compound; symmetry; case; method; remark; result; expt.
MgLaAl2; P4/mmm; -; GGA-PBEsol; -; "elastic stiffness coefficient c33 112.9 GPa; elastic stiffness coefficient c44 51.06 GPa; Poisson's ratio (Voigt–Reuss–Hill average) 0.201; aggregate compressional wave velocity VP 5.380 km s⁻¹; polycrystalline transverse sound velocity 3.290 km s⁻¹; elastic-constant Debye temperature TD 380.1 K"; -
tetragonal Ca4Mn4Sn3Ge; #107; -; HSE; not the ground state; "density of states N(E) averaged over approximately EF ± 0.4 eV 0.305 states/eV per atom; spin polarisation of the electronic states near the Fermi level -37.61 %; largest single-site spin moment (m_max) 4.529 μB"; -
monoclinic Ti4CO; #10; -; r²SCAN; -; ΔEf -1.4 eV per atom; -
trigonal Ge3Si2C; #156; biaxially strained by +1% in the (10-10) plane; HISS; -; volume per atom 18 A^3/atom; -
CdGaSbSe; R3m; -; PET-OMAD-S (machine-learned potential); -; "elastic stiffness coefficient c44 17.53 GPa; Poisson's ratio (Voigt–Reuss–Hill average) 0.310; aggregate compressional wave velocity VP 3.699 km s⁻¹; polycrystalline transverse sound velocity 1.942 km s⁻¹; elastic-constant Debye temperature TD 212.1 K"; -
gallium arsenide; -; under +0.75% shear between [110] and [001]; r²SCAN; -; lowest zone-centre optic mode frequency (negative when imaginary) 265.3 cm^-1; -
Heusler TiCo2Al; Fm-3m; +1.2% biaxial strain in the (001) plane; r²SCAN; -; "density of states N(E) averaged over approximately EF ± 0.2 eV 0.301 states/eV per atom; Fermi velocity averaged over the Fermi surface 4.349 10⁵ m/s; spin polarisation of the electronic states near the Fermi level 98.27 %; largest single-site spin moment (m_max) 0.832 μB; strain energy per atom 3.832 meV atom⁻¹; average in-plane normal stress (+ tensile, − compressive) 3.933 GPa"; unstrained TiCo2Al (Fm-3m): ordered moment 0.35 μB (for Co)
Sb2Se2BrCl; Cm; -; rVV10; -; ΔEf -0.6 eV per atom; -